First-principles data

Crystal, Symmetry, Case, expt., Method, Mean atomic volume [Å³/atom]
PtNiF6, "R-3, rhombohedral", (0001)-plane biaxial strain: -0.75%, unstrained PtNiF6 (R-3): volume = 12.00 Å³/atom (diffraction), DFT (LDA), 10.9
Mg2CdZnO4, P4mm, -, -, DFT-PBEsol, 10.6
Ge2In2O5, "P-3m1, trigonal", -, -, rev-vdW-DF2, 13.6
1T-manganese dioxide, -, -, MnO2 (P42/mnm): volume = 9.24 Å³/atom (diffraction), PBE+D3(BJ), 10.9
Ti4C3N, "Pm-3m, cubic", "ε_[001] = -1.5%, uniaxial", -, PET-MAD-S 1.6 (machine-learned potential), 10.0
NbZrHf2O8, "P-4m2, tetragonal", "ε_[110] = -1.5%, uniaxial", -, DFT-PBE, 11.1
NbTa2TiN4, "P2/m, monoclinic", -, -, r2SCAN+rVV10, 10.4
AgHoTe2, "I4_1/amd, tetragonal", -, -, DFT-PBEsol, 27.7